Computed values

Compound & Space group & Case & Functional & Remark & Result & experiment \\
\hline
A15 Ta3Sn & - & -1% uniaxial strain along [111] & r²SCAN & - & volume per atom 18.6 A^3/atom & unstrained Ta3Sn (Pm-3n): volume = 18.36 Å³/atom (diffraction) \\
TiRuIrSn & I-4m2, #119 & - & HSE06 & - & DOS near EF (about ±0.2 eV) 0.233 states/eV per atom; Fermi velocity averaged over the Fermi surface 7.777 10⁵ m/s & - \\
CsZnAs & P63/mmc, #194 & - & vdW-DF-cx & - & E_form -0.51 eV atom⁻¹ & - \\
Sr2SeI2 & P-3m1, #164 & - & vdW-DF2 & - & electron band mass 0.61 mₑ & - \\
CsTlSiCl5Br & Imm2, #44 & - & r²SCANh & - & computed E_gap 3.99 eV & - \\
RbPtO6I & P312, #149 & -1.6% biaxial strain in the (11-20) plane & GGA-PBEsol & without LO-TO splitting & ω_max(Γ) 651 cm-1 & - \\
CaMgZn2Cd & I-4m2, #119 & - & PET-MAD-S 1.6 (machine-learned potential) & - & second-order elastic constant C11 48.60 GPa; second-order elastic constant C12 51.79 GPa; second-order elastic constant C13 37.33 GPa; second-order elastic constant C33 79.38 GPa; second-order elastic constant C44 30.31 GPa & - \\
Ba2H2O2ClBr & P3m1, #156 & - & DSH & - & computed E_gap 7.77 eV & - \\
B1 CaSe & - & - & HISS & - & volume per atom 26.2 A^3/atom & - \\
Cd2SiGeP2Bi2 & C2 & - & PET-OMat-S (machine-learned potential) & - & volume per atom 28.3 A^3/atom & - \\
Mg3Zr & P4/mmm, #123 & - & rSCAN & - & volume per atom 22.1 A^3/atom & - \\
HgPbS2 & P-4m2, #115 & at 1 GPa & r²SCAN & without LO-TO splitting & ω_max(Γ) 259 cm-1 & - \\
MgGa2GeN4 & I-42m, #121 & -1% uniaxial strain along [001] & HSE06 & without LO-TO splitting & ω_max(Γ) 747 cm-1 & - \\
NaFeO6I & P312, #149 & - & GGA-PBEsol & - & second-order elastic constant C44 14.84 GPa; maximum site-projected spin moment 1.642 μ_B; isotropic Poisson ratio (VRH) 0.281; isotropic aggregate VP 4.816 km s⁻¹; speed of sound (shear waves, polycrystal) 2.656 km s⁻¹; ΘD (elastic) 379.7 K & - \\
MgSnAsP & I212121 & - & WC & - & electron band mass 0.08 mₑ & - \\
Cu3Ge & I4/mmm & - & SCAN+rVV10 & - & E_form -0.03 eV atom⁻¹ & - \\
CrAu2Pd & P4/mmm, #123 & - & HSE06 & - & volume per atom 16.4 A^3/atom & - \\
SrPtAl2 & R-3m, #166 & - & PET-OMat-S (machine-learned potential) & - & second-order elastic constant C44 17.83 GPa; isotropic Poisson ratio (VRH) 0.273; isotropic aggregate VP 4.100 km s⁻¹; speed of sound (shear waves, polycrystal) 2.291 km s⁻¹; ΘD (elastic) 265.9 K & - \\
Hg3Zn5S5Se3 & P3m1, #156 & - & r²SCAN & - & lowest optical-branch frequency at the BZ center (negative for an imaginary mode) 10.42 cm-1 & - \\
ScGa2AlN4 & Amm2 & +1.5% uniaxial strain along [100] & r²SCAN & - & volume per atom 12.0 A^3/atom & - \\
AgPdSn & R-3m, #166 & - & PET-OMAD-S (machine-learned potential) & - & second-order elastic constant C44 12.47 GPa; isotropic Poisson ratio (VRH) 0.397; isotropic aggregate VP 3.380 km s⁻¹; speed of sound (shear waves, polycrystal) 1.399 km s⁻¹; ΘD (elastic) 174.3 K & - \\
SnGeSiO6 & P312, #149 & -4.5% biaxial strain in the (0001) plane & SevenNet-l3i5 (machine-learned potential) & - & lowest optical-branch frequency at the BZ center (negative for an imaginary mode) 228.8 cm-1 & - \\
CaZrCl6 & Fm-3m, #225 & - & PET-MAD-S 1.6 (machine-learned potential) & - & isotropic aggregate VP 4.397 km s⁻¹; speed of sound (shear waves, polycrystal) 1.957 km s⁻¹; ΘD (elastic) 200.4 K & - \\
LiInSeTe & R3m & - & vdW-DF-C09 & - & electron band mass 0.12 mₑ & - \\